Crystal & Symmetry & expt. & Theory & Theoretical band gap [eV] \\
\hline
CaO₂ & #15 & - & an optimally tuned hybrid & 7.3 \\
CaP₂N₄ & #82 & - & evGW0 & 7.1 \\
LaMoN₃ & #161 & - & GW (G0W0@r²SCAN) & 1.8 \\
TlAgTe & #166 & - & r²SCAN+rVV10 & 0.5 \\
Rb₄I₃Br & #166 & - & HSE06 & 4.9 \\
KI₃ & #38 & - & HSE06 & 1.4 \\
LiNiO2 & C2/c & LiNiO2 (R-3m): band gap 0.4 eV (powder) & HSE06 & 1.9 \\
SrGaSn & #194 & - & PBE & 0.0 \\
Tl₂PdSnS₄ & #140 & - & HSE06 & 0.9 \\
ThCr2Si2-type LuIr₂Si₂ & #139 & - & PBE & 0.0 \\
Cu₂GeSe₃ & #9 & band gap 0.81 eV (300 K, optical absorption edge) & HSE06 & 0.6 \\
Li₂MgSiO₄ & #74 & - & r²SCAN+U & 5.0 \\
NbCo₄Be₂Si₂ & #139 & - & r²SCAN & 0.0 \\
MgHfO3 & R-3 & - & HSE06 & 6.8 \\
LiSi₂BO₆ & #1 & - & DD-r²SCANH & 10.1 \\
CsBr₃ & #62 & - & HSE06 & 3.3 \\
Li₂ZrBr₄Cl₂ & #12 & - & r²SCAN & 3.2 \\
Zn2ThSe4 & Cccm & - & HSE06 & 2.2 \\
Cr₃SBr₇ & #156 & - & r²SCAN+rVV10 & 1.6 \\
YbCuTeF & #129 & - & HSE06 & 2.4 \\
K₂NiSb₂ & #63 & - & HSE06 & 1.1 \\
K₃TaSe₄ & #217 & - & HSE06 & 2.8 \\
NaCuNb₂S₄ & #187 & - & HSE06 & 0.0 \\
PbPtTe & #29 & - & r²SCAN+rVV10 & 0.0 \\
NaInPo₂ & #122 & - & r²SCAN+rVV10 & 0.8 \\
Ba₄P₂Te & #166 & - & r²SCAN+rVV10 & 1.4 \\
Ba₃Hf₂SnO₉ & #164 & - & r²SCANh & 5.8 \\
Ni₂ZrSn & #225 & band gap 0 eV (Heusler, a metal, no gap) & PBE & 0.0 \\
TlC₃F & #164 & - & HSE06 & 0.0 \\
3R-MoS₂ & #160 & - & DD-r²SCANH with spin-orbit coupling & 1.4 \\
SrP₂O₃N₂ & #26 & - & PBE & 4.8 \\
Cu₂ZnSiS₄ & #31 & band gap 3.25 eV (orthorhombic, wurtzite-derived) & DD-RSH-CAM with spin-orbit coupling & 3.3 \\